DFT results

In experiments on MoP (P-6m2), the highest zone-centre phonon is 409 cm⁻¹ (single crystal, Raman at room temperature). At the HSE06 level, tetragonal MoP (molybdenum phosphide) in No. 109 (remark: without LO-TO splitting) shows a top optical phonon of 456 cm⁻¹.

At the r2SCAN+D3(BJ) level, monoclinic TaNbO₂Br₄I₂ in No. 8 (+1.6% uniaxial strain along [001]) (remark: without LO-TO splitting) shows a top optical phonon of 413 cm⁻¹.

At the PBEsol level, monoclinic AgCuC₂ in No. 12 (on the lattice of AgCuO2) (remark: without LO-TO splitting) shows a top optical phonon of 823 cm⁻¹.

According to r²SCAN, orthorhombic MgCuAl in No. 74 (at 20 GPa) (remark: without LO-TO splitting) has a top optical phonon of 565 cm⁻¹.

At the PBEsol level, orthorhombic Cu₂GeS₃ (copper germanium sulfide) in No. 36 (remark: without LO-TO splitting) shows a top optical phonon of 396 cm⁻¹.

According to HSE06, triclinic CdGaAlSSe₃ in No. 1 (+1% biaxial strain in the (001) plane) (remark: without LO-TO splitting) has a top optical phonon of 415 cm⁻¹.

At the PET-MAD-S 1.6 (machine-learned potential) level, Ga4AlN2As3 in R3m (on the lattice of Ga4AlN2P3) (remark: without LO-TO splitting) shows a top optical phonon of 760 cm⁻¹.

According to HSE06, monoclinic Li₂SrI₄ in No. 12 (remark: without LO-TO splitting) has a top optical phonon of 301 cm⁻¹.

According to PBEsol, cubic MgTiRhGa in No. 216 (remark: without LO-TO splitting) has a top optical phonon of 341 cm⁻¹.

According to r²SCAN, rhombohedral Sr₄Te₃ in No. 166 (+1% uniaxial strain along [11-20]) (remark: without LO-TO splitting) has a top optical phonon of 150 cm⁻¹.

At the PBEsol level, In3Al3N2Sb4 in P3m1 (remark: without LO-TO splitting) shows a top optical phonon of 668 cm⁻¹.

At the HSE06 level, orthorhombic TiZr₂N in No. 71 (on the lattice of HfZr2N) (remark: without LO-TO splitting) shows a top optical phonon of 560 cm⁻¹.

At the r²SCAN level, Ge5Si3 in Pm (+1.2% biaxial strain in the (001) plane) (remark: without LO-TO splitting) shows a top optical phonon of 404 cm⁻¹.

According to PBEsol, Ta2SiP3 in P-4m2 (remark: without LO-TO splitting) has a top optical phonon of 385 cm⁻¹.

According to r²SCAN, orthorhombic AlB₂N₃ in No. 36 (remark: without LO-TO splitting) has a top optical phonon of 1130 cm⁻¹.

At the MACE-MPA-0 (machine-learned potential) level, rhombohedral Ge₃C in No. 166 (+2.4% biaxial strain in the (0001) plane, other dimensions held) (remark: without LO-TO splitting) shows a top optical phonon of 483 cm⁻¹.

According to r²SCAN, CsRbLi4AsP in Pmm2 (remark: without LO-TO splitting) has a top optical phonon of 461 cm⁻¹.

At the vdW-DF3-opt1 level, RhPdAs in F-43m (remark: without LO-TO splitting) shows a top optical phonon of 220 cm⁻¹.

According to rVV10, monoclinic W₂OF₈ in No. 12 (remark: without LO-TO splitting) has a top optical phonon of 802 cm⁻¹.

At the PET-OMat-S (machine-learned potential) level, TaFePtPd in I-4m2 (+1% biaxial strain in the (001) plane) (remark: without LO-TO splitting) shows a top optical phonon of 187 cm⁻¹.

According to MACE-MPA-0 (machine-learned potential), ZrMoN in P4/nmm (remark: without LO-TO splitting) has a top optical phonon of 543 cm⁻¹.

At the LDA level, monoclinic Y₂Se₃ (yttrium(III) selenide) in No. 12 (remark: without LO-TO splitting) shows a top optical phonon of 226 cm⁻¹.

At the CHGNet 0.3.0 (machine-learned potential) level, trigonal PtAu₂ in No. 164 (remark: without LO-TO splitting) shows a top optical phonon of 116 cm⁻¹.

Experiment gives YInO3 (P63cm) a highest zone-centre phonon of 611 cm⁻¹ (powder, 295 K, Raman). According to MACE-MPA-0 (machine-learned potential), orthorhombic perovskite yttrium indium oxide (remark: without LO-TO splitting) has a top optical phonon of 603 cm⁻¹.